First-principles data

NaCl-type rubidium hydride, (110)-oriented surface, 6.3 Å film by HSE06@PBE -> theoretical minimum direct band gap 3.115 eV [experiment: bulk RbH (Fm-3m): optical gap 4.91 eV (at an unstated temperature, by optical transmission)]
PtSnS$_4$ in C2/m, No. 12, two-dimensional (2D) nanosheet, 2 layers by PBE+D3(BJ) -> theoretical minimum direct band gap 1.190 eV
SiGe in Pnma, No. 62 by HSEsol (remark: doubtful: the step to a band edge, which was taken from another method's bands, may not hold here) -> theoretical minimum direct band gap 0.846 eV
layered α-lithium aluminate, (11$\bar{2}$0)-oriented surface, 8.5 Å film by DFT-PBEsol -> theoretical minimum direct band gap 3.556 eV
magnesium silicon nitride in R3m, No. 160, (11$\bar{2}$0)-oriented surface, 4.6 Å film by HSE06@PBE -> theoretical minimum direct band gap 2.674 eV [experiment: MgSiN2 (Pna21): smallest direct gap 6.35 eV (film, optical transmittance)]
Na$_6$SbBi in P$\bar{6}$m2, No. 187, (11$\bar{2}$0)-oriented surface, 10.7 Å film by DFT-HSE06 -> theoretical minimum direct band gap 0.752 eV
CdBe4S3Se2 in R3m, (11-20) surface, 3.6 Å film by DFT-HSE06 -> theoretical minimum direct band gap 4.252 eV
SnO2, (001) film, about 8 Å thick, with S for the outermost O by HSE06+D3(BJ) -> theoretical minimum direct band gap 1.734 eV
InCsTe$_3$ in P2$_1$/c, No. 14 by HSE06@PBE -> theoretical minimum direct band gap 1.814 eV
BiSbSe$_3$ in R3m, No. 160, two-dimensional (2D) nanosheet, 1 layer by r2SCAN+rVV10 -> theoretical minimum direct band gap 1.266 eV
Sc2InAlN4 in P3m1 by HSEsol -> theoretical minimum direct band gap 2.647 eV
Zn$_2$BeSSe$_2$ in P3m1, No. 156 by DFT-HSE06 -> theoretical minimum direct band gap 3.078 eV
beta-GaAlO$_3$, (100)-oriented surface, 11.8 Å film by HSE06@PBE -> theoretical minimum direct band gap 4.739 eV [experiment: GaAlO3 (alloy, R-3c): band gap 6.45 eV (film, XPS energy-loss onset)]
CaSrSTe in R3m, No. 160 by PW91 -> theoretical minimum direct band gap 2.460 eV
3R-molybdenum disulfide in R3m, No. 160, two-dimensional (2D) nanosheet, 1 layer by PBE0@PBE -> theoretical minimum direct band gap 2.964 eV
SnSiO$_4$ in P$\bar{4}$2$_1$m, No. 113, (100)-oriented surface, 6.8 Å film by HSE06@PBE -> theoretical minimum direct band gap 3.704 eV
GeTiO$_3$ in R$\bar{3}$, No. 148, two-dimensional (2D) nanosheet, 2 layers by DFT (LDA) -> theoretical minimum direct band gap 1.699 eV
SnGeSiN$_4$ in P2$_1$/m, No. 11, (010)-oriented surface, 4.7 Å film by DFT-PBE (remark: doubtful: the gap is so narrow that the bands may be crossed or inverted) -> theoretical minimum direct band gap 0.127 eV
cubic strontium fluoride, (111)-oriented surface, 6.6 Å film by HSE06@PBE -> theoretical minimum direct band gap 8.417 eV
gallium phosphide by PBE0@PBE -> theoretical minimum direct band gap 3.146 eV [experiment: smallest direct gap 2.78 eV (zincblende, 300 K, at zone centre)]
AlGaPSb in R3m, No. 160, (11$\bar{2}$0)-oriented surface, 4.1 Å film by HSE06@PBE -> theoretical minimum direct band gap 2.340 eV
Cd2ZnTe3 in Imm2, (010) surface, 13.5 Å film by HSE06@PBE -> theoretical minimum direct band gap 2.063 eV
PbSnS2 in Amm2, sheet, 3 layers by r2SCAN+rVV10 (remark: doubtful) -> theoretical minimum direct band gap 0.437 eV
SiSSe in P3m1 by r2SCAN+rVV10 -> theoretical minimum direct band gap 1.771 eV